Simulation summary

HSE12s run on AlInScMg in Pmmm finished: transverse sound velocity vt of the polycrystalline aggregate = 3.542 km/s, θD^el = 426.1 K
r2SCAN+D3(BJ) run on GaCl in Cmcm, +1.6% uniaxial strain along [001], other dimensions held (remark: doubtful: it relaxed to a cell whose proportions differ from the given one's by over 8%) finished: lowest zone-centre optic mode frequency (negative when imaginary) = 62.51 cm^-1
DFT-r2SCAN run on CdAlSbSe in R3m, on the lattice of CdAlSbS finished: lowest zone-centre optic mode frequency (negative when imaginary) = 38.71 cm^-1
DFT-r2SCAN run on CdPb3S4 in Pmmm finished: lattice parameter a = 4.109 Å, cell length b = 5.888 Å, c = 8.289 Å, D_calc = 7.139 g/cm3, average nearest-neighbor distance = 2.860 Å, average distance from S to its 6 nearest neighbors = 2.929 Å
optB88-vdW run on AlPdTe4 in C2/m finished: ΔEf = -0.31 eV atom⁻¹
DFT-r2SCAN run on CuFeN in P4/nmm, at 8 GPa finished: V/N = 9.9 Å3/atom
DFT-HSE06 run on In2AgNaS4 in I-4 finished: calculated energy gap = 2.24 eV
DFT-PBEsol run on AlIn2GaS2Se4 in P1 finished: Hill-averaged shear modulus GH = 16.36 GPa, Young's modulus E in the Hill approximation = 40.88 GPa, maximum zone-centre phonon frequency ω_max of the modelled cell = 471.0 cm^-1, mixing energy relative to InGaSSe2 and AlInSSe2 in the Cc structure = 0.524 meV/atom, VRH Poisson's ratio = 0.249, longitudinal sound velocity vl (polycrystalline) = 3.267 km/s
WC run on AgMgLa in I4/mmm finished: ΔEf = -0.18 eV atom⁻¹
vdW-DF run on AlAg in Pnma finished: DOS within ~0.2 eV of EF = 0.274 states/eV per atom
DFT-r2SCAN run on tetragonal HfO2 finished: V/N = 11.1 Å3/atom; vs observed: HfO2 (P21/c): volume 11.53 Å³/atom (diffraction)
DFT-r2SCAN run on Y2N in P-3m1 finished: DOS within ~0.2 eV of EF = 1.051 states/eV per atom, ⟨vF⟩ = 2.545 10⁵ m/s, directionally averaged bare plasma frequency = 3.161 eV, basal-plane Drude plasma energy ħω_p = 3.380 eV, c-axis unscreened plasma energy = 2.669 eV, direction-averaged ρλ = 14.91 10⁻¹⁶ Ω m²